At the r2SCAN+rVV10 level, PTe (Cmcm, No. 63) (remark: doubtful) shows a mean Fermi velocity of 10.82 10⁵ m/s.

At the DFT-PBEsol level, HfTiAg3 (P4mm, No. 99) shows a density of 10.54 g/cm³, a mean distance to the nearest neighbour of 2.810 Å, a lattice constant a of 3.390 Å, a lattice constant c of 15.09 Å and a mean distance from the Ag site to its first shell of neighbours of 2.876 Å.

At the DFT-PBEsol level, ordered TaSn0.5Si1.5C3 (P1, No. 1) shows a density of states within about 0.4 eV of the Fermi level of 0.304 states/eV per atom.

At the LDA+U level, Sr2NiTaO6 (Fm-3m) (no spin) (remark: doubtful: it includes the strain energy of another functional's geometry) shows an energy relative to the ferromagnetic start of 1035 meV per Ni atom.

According to rev-vdW-DF2, MnTe3 (P2_1/m, No. 11) has a net moment of 0.56 μB per atom.

At the PBE0 level, Cd3Hg3S2Te4 (Pm, No. 6) shows a calculated band gap of 0.92 eV.

At the vdW-DF3-opt1 level, CaAg2GeS4 (I-42m) (-1% uniaxial strain along [001]) shows a density of states within about 0.2 eV of the Fermi level of 0.016 states/eV per atom.

At the SevenNet-0 (machine-learned potential) level, NbIrCo2 (Amm2, No. 38) shows a bulk modulus of 217 GPa.

At the OFR2 level, BaFeNiP2O8 (R3, No. 146) shows a density of states within about 0.4 eV of the Fermi level of 0.374 states/eV per atom, a spin polarisation near the Fermi level of -100 % and a largest spin moment on one atom of 3.617 μB.

According to DFT-PBEsol, Ga2Al5P7 (R3m, No. 160) has a mean electron mass of 0.34 electron masses.

At the HLE16 level, C16H11N3 (P-1) (at 4 GPa) (remark: doubtful) shows a mean electron mass of 6.46 electron masses.

According to HISS+SOC, fluorite-type PtSn2 (Fm-3m, No. 225) (+0.75% biaxial strain in the (111) plane) has a calculated band gap of 0.00 eV.

At the rSCAN level, Hf4C3N (Cmmm, No. 65) shows a calculated band gap of 0.00 eV.

According to DFT (LDA), NaAu3MnTe4 (P-43m) (remark: doubtful) has a density of states within about 0.2 eV of the Fermi level of 0.455 states/eV per atom.

At the PET-OMat-S (machine-learned potential) level, Sc3Ag3CrSe8 (R-3m, No. 166) shows an energy of formation of -0.90 eV per atom.

At the hybrid DFT (HSE06) level, IrCu3Al3 (R3m) shows a density of states within about 0.2 eV of the Fermi level of 0.344 states/eV per atom.

According to DFT (r2SCAN), Cs2LiRhF6 (P-3m1, No. 164) (-2% uniaxial strain along [11-20]) has an energy relative to the unstrained cell of 1.209 meV/atom and a uniaxial stress, positive in tension of -0.865 GPa.

At the HSE06+D3 level, CH3SiNO (Pnma, No. 62) (+2% biaxial strain in the (001) plane) shows a lattice constant a of 8.096 Å, a lattice constant b of 6.712 Å, a lattice constant c of 6.923 Å, a density of 1.291 g/cm³, a mean distance to the nearest neighbour of 1.349 Å and a shortest distance from N to its first shell of neighbours of 1.192 Å. In the lab, CH3SiNO (Pnma) shows a = 7.96, b = 6.52, c = 7.1 Å (single crystal, 138 K, single-crystal X-ray diffraction, on the paper's own axes).

According to hybrid DFT (HSE06), boron phosphide (P4_2/mnm, No. 136) has a lattice constant a of 5.530 Å, a lattice constant c of 3.187 Å, a density of 2.847 g/cm³ and a mean distance to the nearest neighbour of 1.938 Å. As measured, BP (sphalerite, F-43m) has a density of 2.9 g/cm³ (low-temperature form).

According to hybrid DFT (HSE06), Ti2Si2CrC5 (P3m1, No. 156) has a largest spin moment on one atom of 2.379 μB.

At the AK13 level, In3Al2Ga2N2As5 (Cm, No. 8) (remark: doubtful) shows a hole mass (harmonic mean over directions) of 0.169 m_e.

At the SevenNet-0 (machine-learned potential) level, BaMg2As2O8 (R-3, No. 148) shows a shear modulus (Hill average) of 37.78 GPa, a Young's modulus (Hill average) of 92.65 GPa, an elastic constant C11 of 157.7 GPa, an elastic constant C12 of 55.59 GPa, an elastic constant C13 of 28.99 GPa and an elastic constant C33 of 51.92 GPa.

According to DFT (r2SCAN), cesium sodium scandium chloride double perovskite (on the lattice of Cs2NaTbCl6) has a Poisson's ratio (Hill average) of 0.223, a longitudinal speed of sound in a polycrystal of 3.101 km/s, a transverse speed of sound in a polycrystal of 1.852 km/s and an elastic Debye temperature of 193.7 K.

According to BLYP, KMgBiF6 (P312) (at 3 GPa) has a mean electron mass of 1.41 electron masses.